## Zn<sub>2</sub>HfSnO<sub>6</sub> [P2<sub>1</sub>/c], biaxial ε<sub>∥</sub> = -1.5%, (010) plane
MACE-MPA-0 (machine-learned potential) results
volume: 11.3 Å³ per atom

## Hf<sub>5</sub>S<sub>6</sub>Se<sub>2</sub>Te<sub>2</sub> [Cm], uniaxially strained by +1% along [100]
PBE+D3(BJ) results
volume: 24.0 Å³ per atom

## SnPtSe4 [P2/m]
PBE+D3(BJ) results
density: 7.754 g/cm³
mean distance to the nearest neighbour: 2.567 Å
lattice constant a: 5.356 Å
lattice constant b: 3.823 Å
lattice constant c: 6.588 Å
β of the conventional cell: 90.92 °

## In<sub>2</sub>Ga<sub>2</sub>SSe<sub>3</sub> [P3m1]
PBE+D3(BJ) results
lattice constant a: 3.853 Å
lattice constant c: 16.24 Å
density: 5.076 g/cm³
mean distance to the nearest neighbour: 2.536 Å
shortest distance from S to its first shell of neighbours: 2.428 Å
longest distance from S to its first shell of neighbours: 2.428 Å

## KO<sub>3</sub>Br [R3m], biaxial ε<sub>∥</sub> = -2%, (0001) plane
PBEsol+D3 results
remark: doubtful: it relaxed to a cell whose proportions differ from the given one's by over 8%
hole mass (harmonic mean over directions): 0.874 m_e
energy relative to the unstrained cell: 2.600 meV/atom
mean in-plane stress, positive in tension: -1.372 GPa

## ordered In<sub>0.4</sub>Ga<sub>0.6</sub>As [R3m]
r2SCAN results
volume: 25.0 Å³ per atom

## ZrC [P63mc]
PBE results
remark: doubtful: it includes the strain energy of another functional's geometry
formation energy: -0.38 eV per atom
experimental value: ZrC (NaCl type, Fm-3m): formation enthalpy -44 kcal/mol, or -0.954 eV/atom (298 K)

## RbLaS₂ [#166], (101̄0) biaxial strain, ε∥ = +2.4%, ε⊥ = 0
PBEsol results
lowest optical phonon at the zone centre (negative if imaginary): 57.16 cm⁻¹
mean electronic relative permittivity: 4.707
long-wavelength refractive index (mean over directions): 2.170

## BaMgF<sub>2</sub>Br<sub>2</sub> [Cm], using the BaMgF<sub>2</sub>Cl<sub>2</sub> cell parameters
GLLB-SC results
electron effective mass: 0.77 electron masses

## CdI2-type HfS<sub>2</sub>
MS2 results
calculated band gap: 1.05 eV
experimental value: band gap 1.9 eV

## Sn [Immm]
PBE results
volume: 27.8 Å³ per atom
experimental value: Sn (I41/amd): volume 27.05 Å³/atom (diffraction)

## ReRh [P4/mmm], +1% uniaxial strain along [110]
PBE results
mean transverse strain: -0.328 %

## Hf2Ti3N5 [R-3m], +1% biaxial strain in the (0001) plane
PBE results
density of states within about 0.2 eV of the Fermi level: 0.409 states/eV per atom
energy relative to the unstrained cell: 2.970 meV/atom
mean in-plane stress, positive in tension: 4.702 GPa

## Au<sub>2</sub>SrSnO<sub>4</sub> [P-3m1], biaxial ε<sub>∥</sub> = +2.4%, (10-10) plane
PBEsol results
remark: doubtful: the average over energy may be far from the value at the Fermi level itself, and can even change the other way
density of states within about 0.2 eV of the Fermi level: 0.708 states/eV per atom

## W3MoO12 [P4], -1.5% biaxial strain in the (001) plane
HSE06@PBE results
calculated band gap: 2.50 eV

## MgZnSi2O6 [Cm], -1% uniaxial strain along [010]
PET-OMat-S (machine-learned potential) results
energy relative to the unstrained cell: 0.956 meV/atom
uniaxial stress, positive in tension: -2.935 GPa

## zinc-blende HgS
LDA results
volume: 24.8 Å³ per atom
experimental value: volume 25.05 Å³/atom (diffraction)

## ordered Hf<sub>0.5</sub>Zr<sub>0.5</sub>O<sub>2</sub> [Pc], biaxially strained by +1% in the (010) plane, cell otherwise fixed
r2SCAN results
remark: without LO-TO splitting
highest zone-center phonon: 746 cm⁻¹

## CuInC2O6 [R-3]
revPBE results
remark: doubtful
hole mass (harmonic mean over directions): 4.877 m_e

## HfTa<sub>2</sub>Nb<sub>2</sub>N<sub>5</sub> [Amm2]
PBEsol results
volume: 10.7 Å³ per atom

## ScGaAl<sub>2</sub>N<sub>4</sub> [P3m1], biaxial ε<sub>∥</sub> = -0.75%, (0001) plane
GW (G0W0 from PBEsol) results
calculated band gap: 4.44 eV

## B1 CdTe
LAK results
density of states within about 0.2 eV of the Fermi level: 0.292 states/eV per atom
mean Fermi velocity: 5.172 10⁵ m/s

## Cu<sub>3</sub>In<sub>2</sub>AlO<sub>6</sub> [C2/m], uniaxially strained by +1.5% along [001]
PBEsol+D3 results
electron effective mass: 0.48 electron masses

## ordered NaI<sub>0.5</sub>Br<sub>0.5</sub> [P4/mmm]
r2SCAN results
calculated smallest direct gap: 4.603 eV

## ordered Ta<sub>0.5</sub>Nb<sub>0.5</sub>N [P-6m2], shear strain of +1.8% between the [1-100] and [0001] directions
PBEsol results
mean distance to the nearest neighbour: 2.176 Å
shortest distance from Ta to its first shell of neighbours: 2.174 Å
longest distance from Ta to its first shell of neighbours: 2.211 Å

## RuNbO<sub>4</sub> [Cmmm]
MACE-MPA-0 (machine-learned potential) results
volume: 11.7 Å³ per atom

## InSc4AlSb6 [Cm], on the lattice of InGa4AlSb6
PBE results
density of states within about 0.4 eV of the Fermi level: 0.502 states/eV per atom

## wurtzite GaAs [P63mc], +0.75% uniaxial strain along [0001]
bond-order (force field) results
remark: without LO-TO splitting
highest zone-center phonon: 308 cm⁻¹
experimental value: GaAs (P63mc): highest zone-centre phonon 267 cm⁻¹ (nanostructure, Raman scattering at room temperature)

## NbOI<sub>2</sub> [C2], -3% [001] uniaxial strain, lateral dimensions fixed
PBE0@PBE results
calculated smallest direct gap: 2.437 eV

## LiZnH<sub>2</sub> [P4/mmm]
PET-OMAD-S (machine-learned potential) results
shear modulus (Hill average): 23.93 GPa
Young's modulus (Hill average): 61.82 GPa
elastic constant C11: 101.2 GPa
elastic constant C12: 62.17 GPa
elastic constant C13: 18.83 GPa
elastic constant C33: 68.47 GPa

## Ru<sub>2</sub>RhCo [P2/m], shear strain of +3.38% between the [100] and [010] directions
rVV10 results
density of states within about 0.2 eV of the Fermi level: 1.326 states/eV per atom
mean Fermi velocity: 4.060 10⁵ m/s
energy relative to the unstrained cell: 8.348 meV/atom
shear stress: 5.859 GPa

## Pb<sub>2</sub>CaI<sub>6</sub> [P3m1], biaxial ε<sub>∥</sub> = -0.75%, (0001) plane
HSE06@PBE results
calculated smallest direct gap: 2.998 eV